First-principles data

- ZrV2O7 (Pa-3): AK13 calculated widest gap near the Fermi level 2.947 eV, calculated gap between filled and empty levels 2.947 eV [observed: optical gap 2.05 eV (ceramic, 298 K, UV-vis absorption)]
- Ge4Se3Te (Pm), neutral selenium-on-tellurium antisite defect (SeTe), 32-atom cell: HSE06 calculated widest gap near the Fermi level 1.249 eV, calculated gap between filled and empty levels 1.249 eV
- TiMnO4 (P21/c), neutral O vacancy (next to 2 Mn and 1 Ti), 36-atom cell: r2SCAN calculated widest gap near the Fermi level 0.685 eV, calculated gap between filled and empty levels 0.685 eV
- Cd4Zn4Se7Te (Pmm2), neutral Zn interstitial, 32-atom cell: PBEsol calculated widest gap near the Fermi level 0.367 eV, calculated gap between filled and empty levels 0.000 eV
- Li4Cl3Br (Pm-3m), silver substitutional on lithium (AgLi) (next to 6 Cl), 1 in 16: r2SCAN0 calculated widest gap near the Fermi level 6.945 eV, calculated gap between filled and empty levels 6.945 eV
- AgBeO₄V (I4̄, tetragonal), neutral Be antisite on the Ag site, 35-atom host supercell: TASK calculated widest gap near the Fermi level 2.234 eV, calculated gap between filled and empty levels 0.000 eV
- delafossite InAgO2, scandium substitutional on indium (ScIn), 1 in 7: GW (G0W0@r2SCAN) calculated widest gap near the Fermi level 2.058 eV, calculated gap between filled and empty levels 2.058 eV [observed: undoped InAgO2 (R-3m): band gap 2.0 eV]
- orthorhombic CaZrO3 (Pnma): HSE06 calculated widest gap near the Fermi level 5.673 eV, calculated gap between filled and empty levels 5.673 eV
- BiSBr (P21/m): r2SCAN+D3(BJ) calculated widest gap near the Fermi level 1.701 eV, calculated gap between filled and empty levels 1.701 eV [observed: BiSBr (Pnma): band gap 1.95 eV (experimental value quoted from Springer Materials)]
- K2ScBiTe4 (P2/m), P substituting for Te (next to 2 Bi, 3 K and 1 Sc), 1 in 16: HSE06 calculated widest gap near the Fermi level 2.073 eV, calculated gap between filled and empty levels 0.000 eV
- perovskite TiYO3 (Pnma), chlorine substitutional on oxygen (ClO) (5-fold site), 1 in 24: HISS calculated widest gap near the Fermi level 1.573 eV, calculated gap between filled and empty levels 1.212 eV, net spin moment of the cell 9 μB, largest spin moment on one atom 1.182 μB [observed: undoped TiYO3 (orthorhombic perovskite, Pnma): band gap 1.0 eV (Mott gap)]
- GaCsH4 (Pnma): DD-RSH-CAM calculated widest gap near the Fermi level 8.167 eV, calculated gap between filled and empty levels 8.167 eV